strontium cadmium selenide SrCd5Se6 in C2/m by PET-OMat-S+D3(BJ) (machine-learned potential) -> average volume per atom 23.9 Å³ per atom
ordered Sr0.25Ca0.75S in P4/mmm, ε_[110] = -0.75%, uniaxial by PET-OMat-S (machine-learned potential) -> average volume per atom 24.5 Å³ per atom
yttrium gallium nitride Y3GaN in Pm-3m by r2SCAN -> average volume per atom 21.3 Å³ per atom
Zn2PN3 in Cmc21 by SOGGA -> average volume per atom 10.3 Å³ per atom
Sc-Nb-Mo-Ga compound ScNbMoGa in P4mm, (110) biaxial strain, ε = +1% by HISS -> average volume per atom 17.7 Å³ per atom
ordered Ba2Mg0.5Zn0.5 in P4/mmm by SCAN+rVV10 -> average volume per atom 45.7 Å³ per atom
thortveitite-type Sc2Ge2O7 in C2/m, +0.75% biaxial strain in the (100) plane by MS1 -> average volume per atom 12.8 Å³ per atom
Mg2Cd2Hg2TeS5 in C2, +3% uniaxial strain along [010] by HSE06 -> average volume per atom 26.3 Å³ per atom
Ti-Ta-Co-Al compound TiTaCoAl5 in P4/mmm by HSE06 (remark: not the ground state) -> average volume per atom 15.5 Å³ per atom
Ba-La-Cd compound BaLa2Cd in P4mm by PBEsol -> average volume per atom 35.4 Å³ per atom
cesium lithium manganese telluride CsLiMnTe2 in I-4m2 by MS-B86bl (remark: not the ground state) -> average volume per atom 34.8 Å³ per atom
Nb-Ir compound NbIr3 in Pm-3m, (001) biaxial strain, ε = +0.75% by SevenNet-l3i5 (machine-learned potential) -> average volume per atom 15.3 Å³ per atom; vs experiment: unstrained NbIr3 (Pm-3m): volume 14.75 Å³/atom (diffraction)
Bi2SSe2 in R-3m by HSE06+D3 -> average volume per atom 28.1 Å³ per atom
Lu3InO4F4 in P1 by PBEsol -> average volume per atom 13.1 Å³ per atom
chalcopyrite Ga0.5Al0.5N, (100) biaxial strain, ε = +0.8% by PBEsol -> average volume per atom 11.0 Å³ per atom
Mg-Fe-Pt compound MgFePt2 in P4/mmm by BEEF-vdW -> average volume per atom 15.2 Å³ per atom
Mn-Pt compound MnPt5 in P2/m by r2SCAN -> average volume per atom 15.1 Å³ per atom
silver silicide Ag4Si in Im-3m by HSE06 -> average volume per atom 20.5 Å³ per atom
Eu-La-Zn-In compound EuLaZn3In in P3m1 by PBEsol -> average volume per atom 23.0 Å³ per atom
Lu-Cd compound LuCd2 in P6/mmm by BEEF-vdW -> average volume per atom 24.4 Å³ per atom
M-type LuTaO4, ε_[001] = -0.5%, uniaxial by PET-MAD-S 1.6 (machine-learned potential) -> average volume per atom 11.8 Å³ per atom; vs experiment: unstrained LuTaO4 (P2/c): volume 11.92 Å³/atom (diffraction)
copper chromium selenide CuCrSe2 in R3m, under 5 GPa pressure by MACE-MPA-0 (machine-learned potential) -> average volume per atom 18.4 Å³ per atom; vs experiment: CuCrSe2 (R3m) at ambient pressure: volume 18.89 Å³/atom (diffraction)
Yb-Lu-Co compound YbLu3Co8 in P-4m2 by MACE-MPA-0 (machine-learned potential) -> average volume per atom 14.9 Å³ per atom
AlB3SbAs3 in Cm by PET-OMat-S (machine-learned potential) -> average volume per atom 17.5 Å³ per atom
yttrium zirconium phosphide Y2ZrP3 in I4/mmm by PBEsol -> average volume per atom 20.4 Å³ per atom
barium lanthanum ruthenium oxide Ba2LaRuO6 in R-3, (0001) biaxial strain, ε = +1.5% by HSE06 (remark: not the ground state) -> average volume per atom 15.7 Å³ per atom; vs experiment: unstrained Ba2LaRuO6 (P-1): volume 15.59 Å³/atom (diffraction)
ordered In0.75Ga0.25Se0.25S0.75 in Pm, (001) biaxial strain, ε = -3% by HSE06 -> average volume per atom 24.4 Å³ per atom
GaBP2 in P-4m2, ε_[001] = -0.5%, uniaxial by optPBE-vdW -> average volume per atom 16.1 Å³ per atom
GaAl4N2P3 in I-4m2, (001) biaxial strain, ε = +1.6% by HSE06 -> average volume per atom 15.9 Å³ per atom
FePb3SeTe3 in R3m by r2SCAN (remark: not the ground state) -> average volume per atom 30.1 Å³ per atom
cadmium oxide CdO in P63mc by LDA+U -> average volume per atom 15.8 Å³ per atom; vs experiment: CdO (Fm-3m): volume 12.94 Å³/atom (diffraction)
LiScC in F-43m by PBEsol -> average volume per atom 12.3 Å³ per atom